1. Cs2TaOBr5 (space group I4mm): MACE-MPA-0 (machine-learned potential) mean atomic volume 38 Å3/atom
2. PdPtCu4Zn6 (space group I4/mmm): DFT (PBEsol) mean atomic volume 13 Å3/atom
3. δ-AuSn (space group P63/mmc), +0.75% uniaxial strain along [0001]: r2SCAN meta-GGA mean atomic volume 23 Å3/atom; vs lab value: unstrained AuSn (P63/mmc): volume 22.35 Å³/atom (diffraction)
4. Pt2VMo2Se10 (space group P-3m1): rVV10 mean atomic volume 22 Å3/atom
5. Hf4MoWPb2 (space group P4/mmm), (100)-plane biaxial strain: +1%: DFT (PBEsol) mean atomic volume 20 Å3/atom
6. Mg4CdTe5 (space group P3m1): PET-MAD-S 1.6 (machine-learned potential) mean atomic volume 34 Å3/atom
7. PdNi5Te6Se2 (space group R3m), at a pressure of 2 GPa: PET-OMat-S (machine-learned potential) mean atomic volume 21 Å3/atom
8. Co3Ni5Ge4 (space group P3m1): SevenNet-l3i5 (machine-learned potential) mean atomic volume 12 Å3/atom
9. Mg2TaPt4Si3 (space group P-4m2): PET-OMat-S (machine-learned potential) mean atomic volume 17 Å3/atom
10. Cd2Hg2ZnSe3S2 (space group Cm), (100)-plane biaxial strain: +1%: HSE06 hybrid DFT mean atomic volume 27 Å3/atom
11. L12 FePd3 (space group Pm-3m): MACE-MPA-0 (machine-learned potential) mean atomic volume 15 Å3/atom
12. Zr2TiWSi4 (space group Pm): MACE-MPA-0 (machine-learned potential) mean atomic volume 16 Å3/atom